PBEsol predicts that HgZnSe2 (Cm) (at 2 GPa) has a cell volume per atom of 25 Å³ per atom. r2SCAN gives LaSeO3F (P-1) a cell volume per atom of 19 Å³ per atom. HSE06 gives Ru3Co2Al5 (P4/mmm) a cell volume per atom of 12 Å³ per atom. r²SCAN+D3(BJ) predicts that KNO3 (R3m) (-0.5% biaxial strain in the (10-10) plane) has a cell volume per atom of 14 Å³ per atom. Measurements on unstrained KNO3 (R3m) find a volume of 15.04 Å³/atom (123 K, diffraction). r2SCAN gives Ca3SrTa2O9 (P6_3/m) a cell volume per atom of 15 Å³ per atom. PET-OMAD-S (machine-learned potential) predicts that Y3InAg2 (P-3m1) has a cell volume per atom of 24 Å³ per atom. r2SCAN gives RuCoNiAl3 (P4mm) (+2% biaxial strain in the (001) plane) a cell volume per atom of 12 Å³ per atom. rVV10+SOC gives RaMgPH (P3m1) (+1% biaxial strain in the (0001) plane) a cell volume per atom of 23 Å³ per atom. r²SCAN+D3(BJ) gives MgGeP2 (I-42d) (+1.6% uniaxial strain along [001]) a cell volume per atom of 22 Å³ per atom. OFR2 gives zinc-blende AlP (+1% biaxial strain in the (110) plane) a cell volume per atom of 21 Å³ per atom. PBEsol predicts that Ga3AlP2As2 (Cmm2) has a cell volume per atom of 21 Å³ per atom. SevenNet-l3i5 (machine-learned potential) predicts that Sr2Au2SSeF2 (P4mm) has a cell volume per atom of 20 Å³ per atom. PET-OMat-S+D3(BJ) (machine-learned potential) predicts that InGaP2 (P3m1) (at 1 GPa) has a cell volume per atom of 23 Å³ per atom. mBEEF predicts that WRu3C4 (R3m) has a cell volume per atom of 12 Å³ per atom. PBEsol predicts that Ba2Au2Sn (Immm) (+3% biaxial strain in the (100) plane) has a cell volume per atom of 30 Å³ per atom. r2SCAN gives InGa4N2As3 (R3m) (at 6 GPa) a cell volume per atom of 18 Å³ per atom. PET-OMat-S (machine-learned potential) predicts that Fe3Ag3O4 (R-3m) (remark: not the ground state) has a cell volume per atom of 18 Å³ per atom. SevenNet-l3i5 (machine-learned potential) gives Co4Mn3Fe (Im-3m) a cell volume per atom of 11 Å³ per atom. r2SCAN gives Cu2Zn3 (R-3m) a cell volume per atom of 13 Å³ per atom. r2SCAN gives KAu2PSe4 (I222) (at 1.5 GPa) a cell volume per atom of 26 Å³ per atom. HISS predicts that Ag2ZnPbTe4 (I-42m) (at 1 GPa) has a cell volume per atom of 32 Å³ per atom. r2SCAN predicts that wurtzite SiGe (P63mc) (at 4 GPa) has a cell volume per atom of 20 Å³ per atom. PBEsol gives β-GaN (-2.4% biaxial strain in the (001) plane) a cell volume per atom of 11 Å³ per atom. In experiments on unstrained GaN (P63mc), the volume is 11.52 Å³/atom (diffraction). PBEsol predicts that SnPbAuBr7 (P1) has a cell volume per atom of 31 Å³ per atom.